First-principles data

In experiments on BaTiO3 (P4mm), the band gap is 3.1 eV (powder, diffuse reflectance). HSE predicts that tetragonal barium titanate has a computed energy band gap of 3.17 eV.